Computed values

| Crystal | Space group | System | experimental value | Theory | Remark | Result |
|---|---|---|---|---|---|---|
| VAu5 | P2/m | - | - | optB88-vdW | - | theoretical band-gap energy 0.0 eV |
| lithium beryllium phosphide (LiBeP) | R-3m | - | - | PBEsol+D3(BJ) | - | elastic stiffness constant C13 29.98 GPa; elastic stiffness constant C33 141.0 GPa; elastic stiffness constant C44 48.08 GPa; Poisson's ratio ν_H in the Hill approximation 0.197; polycrystalline longitudinal sound velocity 8.666 km s⁻¹; v_t (polycrystal) 5.324 km s⁻¹ |
| rubidium sodium phosphide (RbNa2P) | Fm-3m | - | - | PBEsol | doubtful: two programs disagree under PBEsol | Poisson's ratio ν_H in the Hill approximation 0.304; polycrystalline longitudinal sound velocity 3.732 km s⁻¹; v_t (polycrystal) 1.981 km s⁻¹; Debye temperature from elastic constants 227.0 K |
| palladium platinum sulfide (PdPtS4) | P2/m | - | - | HSE06+D3(BJ) | doubtful: it includes the strain energy of another functional's geometry | ΔE_mix vs. P-3m1 PdS2 and P-3m1 PtS2 3.895 meV atom⁻¹ |
| YAgSeS | P3m1 | 1 + 1 superlattice | - | r2SCAN | doubtful | effective mass of electrons 0.85 mₑ |
| rhenium gallium carbide (Re2GaC) | P63/mmc | - | - | rSCAN | doubtful: it includes the strain energy of another functional's geometry | E_form 0.3 eV atom⁻¹ |
| Sn2ZrS3Se3 | P3m1 | (0001) plane strained biaxially by +1% | - | r2SCAN+D3(BJ) | - | lowest q = 0 optical phonon frequency ν_opt (minus sign if imaginary) 19.98 cm^-1 |
| tin mercury zinc sulfide (Sn2Hg2ZnS5) | I-4m2 | - | - | SCAN+rVV10 | doubtful: it includes the strain energy of another functional's geometry | E_form -0.3 eV atom⁻¹ |
| intermetallic HfMoGa | I4mm | - | - | HSE06 | - | Debye temperature from elastic constants 338.2 K |
| barium scandium tantalum oxide (Ba2ScTaO6) | I4/mmm | same cell size and shape as Ba2YTaO6 | unstrained Ba2ScTaO6 (Fm-3m): band gap 4.66 eV (powder, diffuse reflectance) | evGW0@r2SCAN | - | theoretical band-gap energy 5.0 eV |
| intermetallic CaMgZn | I4mm | - | - | r2SCAN | - | electrical resistivity at 300 K 15 μΩ cm |
| ordered ZnS0.6Se0.2Te0.2 | R3m | - | - | LDA | - | theoretical band-gap energy 0.2 eV |
| ordered BeSnP1.5Sb0.5 | C2 | - | - | r2SCAN | - | E_form -0.2 eV atom⁻¹ |
| intermetallic YNi4Ga | Cmmm | - | - | HSE06 | - | atomic volume 14 Å³ per atom |
| ordered Mg0.25Cd0.75Te0.75Se0.25 | R3m | - | - | PBEsol | - | Debye temperature from elastic constants 169.3 K |
| HfZr2TiO8 | P-42m | - | - | HSE06 | - | theoretical band-gap energy 5.1 eV |
| iodyl fluoride | Cc | (010) plane strained biaxially by +3% | - | GW (G0W0 from r2SCAN) | - | theoretical direct gap E_g,dir 4.012 eV |
| NaCl-type chromium monocarbide | - | - | - | r2SCAN-L | - | total magnetic moment per atom 0.9 μB/atom |
| MgZnGa | I4mm | - | - | r2SCAN | - | E_form 0.0 eV atom⁻¹ |
| Tl2SiCl6 | Fm-3m | - | - | LDA | - | m_h* (harmonic average over directions) 0.680 mₑ; shear modulus (VRH average) 13.71 GPa; E_VRH 35.26 GPa; elastic stiffness constant C11 39.41 GPa; elastic stiffness constant C12 21.45 GPa |
| Ag2AuIn | F-43m | - | - | r2SCAN | - | density of states within about 0.2 eV of the Fermi energy 0.259 states/eV per atom; orientationally averaged unscreened plasma frequency 8.394 eV; orientation-averaged ρλ product 9.698 10⁻¹⁶ Ω m² |
| barium tin zinc antimonide (BaSnZnSb2) | Cmc21 | 2 GPa | - | PBEsol | without LO-TO splitting | highest phonon wavenumber at q = 0 (without LO–TO splitting) 168 cm^-1 |
| intermetallic YCoAl5 | P4/mmm | - | - | PBEsol | - | lowest q = 0 optical phonon frequency ν_opt (minus sign if imaginary) 160.8 cm^-1; phonon-induced electrical resistivity parallel to the basal plane at room temperature 7.654 μΩ cm; 300 K lattice-scattering resistivity along c 21.99 μΩ cm; electron-phonon coupling constant λ 0.187; mean free path l_e of conduction electrons at room temperature 17.86 nm |
| Ba2SeS2 | Cmc21 | - | - | HSE06 | doubtful: it includes the strain energy of another functional's geometry | ΔE_mix vs. Cmc21 Ba2Se3 and Cmc21 Ba2S3 8.410 meV atom⁻¹ |
| ordered AlP0.8As0.2 | I-4 | 1.5 GPa | - | r2SCAN | - | relative change in volume ΔV/V_0 -1.633 % |
| ordered Si0.5Ge0.5 | R-3m | (0001) plane strained biaxially by +1.5% | - | LDA | - | theoretical direct gap E_g,dir 0.145 eV |
| AgCuGeSeTe2 | P21 | - | - | HSE06 | - | theoretical band-gap energy 0.6 eV |
| zinc thiogallate | I-42m | - | - | r2SCAN+D4 | - | atomic volume 20 Å³ per atom |
| iron gold fluoride (FeAuF6) | R-3 | (10-10) plane strained biaxially by -1.6% | - | N12-SX | - | total magnetic moment per atom 0.4 μB/atom |
| cadmium aluminum bismuth telluride (CdAlBiTe) | R3m | - | - | PBEsol | - | shear modulus (VRH average) 18.32 GPa; E_VRH 47.98 GPa; elastic stiffness constant C11 69.21 GPa; elastic stiffness constant C12 29.56 GPa; elastic stiffness constant C13 25.49 GPa; elastic stiffness constant C33 78.44 GPa |
| SiGe4C | P3m1 | at 6 GPa | - | HISS | - | lowest q = 0 optical phonon frequency ν_opt (minus sign if imaginary) 68.81 cm^-1 |
| Ti2CSi | Pmn21 | - | - | PBEsol | - | electrical resistivity at 300 K 35 μΩ cm |